DFT results

Formula & Space group & System & Method & Remark & Result & measured \\
\hline
MgTl₂HfTe₄ & P4₂/mcm & - & PET-OMAD-S (machine-learned potential) & - & formation enthalpy -0.45 eV/atom & - \\
Ba₂IrS₆ & Fm3̄m & - & MS-PBEl & - & calculated Eg 0.00 eV & - \\
OF₂ & Pnma & - & r2SCAN+D3(BJ) & doubtful & volume per atom 13.1 Å³ per atom & - \\
ScIn2Ga2N5 & R3m & - & DFT (r2SCAN) & - & electron effective mass 0.17 m₀ & - \\
MnFeGe₂ & P4/mmm & P4/mmm order with 67% unlike pairs & DFT-PBEsol & - & density of states N(E) averaged over approximately EF ± 0.4 eV 0.821 states/eV per atom; spin polarisation of the electronic states near the Fermi level -29.21 %; max. atomic spin moment ms 0.815 μ_B & - \\
TiIrO₄ & I4₁md & - & optB88-vdW & - & density of states N(E) averaged over approximately EF ± 0.4 eV 0.433 states/eV per atom & - \\
Y₂Ni₃ZnGe₄ & P4̄m2 & at 8 GPa & DFT-PBEsol & - & density of states N(E) averaged over approximately EF ± 0.2 eV 0.335 states/eV per atom & - \\
MgAg₂TeSe₄ & Imma & - & DFT-PBEsol & - & density of states N(E) averaged over approximately EF ± 0.4 eV 0.344 states/eV per atom & - \\
orthorhombic FeS₂ & - & - & GW (G0W0 from PBE) & - & calculated Eg 0.91 eV & - \\
Ti₅Au₇ & C2/m & - & DFT (r2SCAN) & - & formation enthalpy -0.44 eV/atom & - \\
Cu₂CoSnS₄ & Fmm2 & -2% uniaxial strain along [010] & DFT-PBEsol & - & a 7.530 Å; lattice parameter b 7.409 Å; unit-cell edge length c 10.61 Å; theoretical density 4.859 g/cm³; mean distance to the closest neighbouring atom 2.247 Å; shortest S–neighbor distance in the first coordination shell 2.200 Å & unstrained Cu2CoSnS4 (tetragonal, I-42m): density = 4.577 g/cm³ (calculated from lattice parameters, X-ray) \\
V₅Ru & P4/mmm & - & DFT-PBEsol & - & elastic stiffness c33 354.1 GPa; elastic stiffness c44 70.39 GPa; VRH Poisson's ratio 0.337; vL (polycrystal) 6.640 km s⁻¹; polycrystalline transverse sound velocity 3.290 km s⁻¹; ΘD (elastic) 467.6 K & - \\
SrAuO₂ & P4/mmm & - & mBEEF & - & volume per atom 15.4 Å³ per atom & - \\
Fe₇Pd₉ & I4/mmm & -0.5% biaxial strain in the (110) plane & DFT-PBEsol & not the ground state & strain component in the direction normal to (110) 0.499 % & - \\
Cd₅ZnSTe₅ & Pmm2 & - & PET-OMat-S (machine-learned potential) & - & isotropic shear modulus μ (Hill approximation) 14.98 GPa; Hill Young's modulus EH 39.71 GPa; VRH Poisson's ratio 0.326; vL (polycrystal) 3.279 km s⁻¹; polycrystalline transverse sound velocity 1.667 km s⁻¹; ΘD (elastic) 172.9 K & - \\
MgLi₂SnS₄ & P4̄2m & - & rSCAN & doubtful & electron effective mass 0.32 m₀ & - \\
TiIrGe & Pnma & - & MACE-MPA-0 (machine-learned potential) & - & isotropic shear modulus μ (Hill approximation) 53.83 GPa; Hill Young's modulus EH 147.4 GPa; VRH Poisson's ratio 0.369; vL (polycrystal) 4.814 km s⁻¹; polycrystalline transverse sound velocity 2.195 km s⁻¹; ΘD (elastic) 295.5 K & Debye temperature = 399 K (polycrystal, calorimetric, T^3 term of low-temperature specific heat) \\
HfCoSi & Pnma & +2.4% biaxial strain in the (001) plane, other dimensions held & DFT-PBEsol & - & density of states N(E) averaged over approximately EF ± 0.4 eV 0.702 states/eV per atom; energy relative to the unstrained structure 20.31 meV/atom; ⟨σ∥⟩ (tension positive) 9.245 GPa & - \\
Co₂Sn₃Pb & Pn3̄m & - & DFT-PBEsol & - & lowest optical phonon frequency at Γ (imaginary shown as negative) 55.64 cm^-1 & - \\
Fr₃CsBrCl₃ & Amm2 & - & PET-MAD-S 1.6 (machine-learned potential) & - & isotropic shear modulus μ (Hill approximation) 3.92 GPa; Hill Young's modulus EH 10.45 GPa; VRH Poisson's ratio 0.334; vL (polycrystal) 1.878 km s⁻¹; polycrystalline transverse sound velocity 0.939 km s⁻¹; ΘD (elastic) 87.42 K & - \\
NaLiV₂Se₃S & C2/m & - & DFT (r2SCAN) & - & electron effective mass 0.90 m₀ & - \\
Pd₄Cu₂InGa & I4/mmm & - & DFT (r2SCAN) & - & density of states N(E) averaged over approximately EF ± 0.2 eV 0.207 states/eV per atom & - \\
Ta₃N₅ & Cmcm & -1.5% uniaxial strain along [001] & DFT-PBEsol & - & energy relative to the unstrained structure 3.124 meV/atom; uniaxial stress σ (positive in tension) -5.166 GPa & - \\
PbSnSeTe & Pmm2 & -1.2% biaxial strain in the (001) plane & PET-MAD-S 1.6 (machine-learned potential) & - & energy relative to the unstrained structure 2.139 meV/atom; ⟨σ∥⟩ (tension positive) -0.912 GPa & - \\
InBN₂ & P3m1 & - & DFT-PBEsol & - & electron effective mass 0.17 m₀ & - \\
tetragonal scheelite BiVO₄ & I4₁/a & +0.8% biaxial strain in the (001) plane & DFT (r2SCAN) & - & electron effective mass 1.15 m₀ & - \\
CaSbSe₃ & R3̄ & on the lattice of CaSbS3 & r2SCAN+D3(BJ) & - & hole conductivity effective mass (directional harmonic mean) 1.014 m₀ & - \\
Mn₃N₂ & I4/mmm & +2% biaxial strain in the (001) plane, other dimensions held & DFT-PBEsol & not the ground state; doubtful: a control may not isolate what it is meant to, or may not be quite as described & energy relative to the unstrained structure 17.07 meV/atom; ⟨σ∥⟩ (tension positive) 7.166 GPa & - \\
RuAgF₆ & R3̄ & -2.4% uniaxial strain along [0001] & hybrid DFT (HSE06) & doubtful: the cell may not be fully relaxed & energy relative to the unstrained structure -0.127 meV/atom & - \\
Sc₃RuIr₂Al₃ & P6̄2m & -3.6% uniaxial strain along [0001], other dimensions held & DFT-PBEsol & - & calculated Eg 0.00 eV & - \\
Be₂Zn₅S₇ & R3m & +2% biaxial strain in the (0001) plane & DFT-PBEsol & - & hole conductivity effective mass (directional harmonic mean) 0.526 m₀; energy relative to the unstrained structure 6.734 meV/atom; ⟨σ∥⟩ (tension positive) 3.110 GPa & - \\
HfCuSi₂ & P4/nmm & - & SevenNet-l3i5 (machine-learned potential) & - & volume per atom 15.3 Å³ per atom & - \\